Calculated properties

| crystal | space group | case | theory | result | measured |
|---|---|---|---|---|---|
| PY | Fm-3m | - | MACE-MPA-0 (machine-learned potential) | average volume per atom 22.8 Å3/atom | volume = 22.69 Å³/atom (diffraction) |
| ordered Mg<sub>0.5</sub>Zn<sub>0.5</sub>Se<sub>0.25</sub>Te<sub>0.75</sub> | Fmm2 | - | DFT (r2SCAN) | E<sub>form</sub> -0.87 eV/atom | - |
| ordered In<sub>0.5</sub>Ga<sub>0.5</sub>Te | R3m | - | DFT (LDA) | average volume per atom 31.6 Å3/atom | - |
| Li<sub>6</sub>O<sub>6</sub>Te | R-3 | +1.2% equibiaxial strain in (0001) | DFT (PBEsol) | electron effective mass 0.73 m₀ | - |
| ZrTaCu2 | P4mm | - | revPBE | near-Fermi-level density of states (DOS, window half-width ≈ 0.4 eV) 0.925 states/eV per atom | - |
| PtSnTe<sub>4</sub> | P3m1 | - | PBE+rVV10L | E<sub>form</sub> -0.25 eV/atom | - |
| MgZnO2 | P4/mmm | +2% biaxial strain in the (001) plane | HSE06@PBE | theoretical minimum direct band gap 3.999 eV | MgZnO2 (alloy, P63mc): band gap = 4.5 eV (film) |
| S<sub>8</sub>Sn<sub>3</sub>Ti | Pm | +1.6% equibiaxial strain in (001) | r2SCAN+rVV10 | near-Fermi-level density of states (DOS, window half-width ≈ 0.4 eV) 0.096 states/eV per atom | - |
| GaSiZn<sub>2</sub> | Fm-3m | pressurized to 12 GPa | DFT (PBE) | average volume per atom 14.6 Å3/atom | - |
| ordered GeS<sub>0.5</sub>Se<sub>0.5</sub> | Pmn2<sub>1</sub> | pressurized to 3 GPa | rVV10 | a-axis lattice constant 3.807 Å; b-axis lattice constant 10.66 Å; c-axis length 4.283 Å; mass density 4.897 g/cm3; average nearest-neighbor distance ⟨d<sub>NN</sub>⟩ 2.523 Å; min. S–1NN distance 2.457 Å | - |
| ordered Ge<sub>0.125</sub>Si<sub>0.875</sub>C | P3m1 | - | DFT (PBEsol) | electron effective mass 0.36 m₀ | - |
| Fe<sub>3</sub>Ni<sub>2</sub>Rh | P3m1 | - | PET-OMat-S (machine-learned potential) | B<sub>0</sub> 179 GPa | - |